Simulation summary

Within revPBE+D3, zhangpeishanite (BaClF) is found to have an a-axis lattice constant of 4.407 Å and a c-axis length of 7.303 Å. Measurements on it find a = 4.394 Å.

Within SCAN, SnAu$_{2}$K$_{2}$S$_{4}$ [#2] is found to have an enthalpy of formation of -0.81 eV/atom.

rocksalt VN was studied in vdW-DF-cx, where its shear modulus (isotropic average) equals 168 GPa, its Young's modulus of a randomly oriented polycrystal equals 433 GPa, its isotropic Poisson ratio ν equals 0.288, its C11 equals 675 GPa, its C12 equals 172 GPa and its C13 equals 172 GPa. In experiments on VN (Fm-3m), the shear modulus is 159 GPa (isotropic average) and the Young's modulus is 357 GPa (NaCl type). In experiments on VN (Fm-3m), the Poisson's ratio is 0.256 (film, VRH average of measured elastic constants) and the C12 is 135 GPa (film, line-focus acoustic microscopy). In experiments on VN (cubic, Fm-3m), the C11 is 537 GPa (epitaxial single-crystal film on MgO(001), 2.6 um thick, SAW velocity directional variation).

monoclinic WO$_{3}$ [#14] was studied in PET-MAD (a learned potential that was trained on r2SCAN), at its own relaxed structure and not DFT's, where its V/N equals 13.5 Å³ per atom. As measured, WO3 (P21/c) has a volume of 13.22 Å³/atom (diffraction).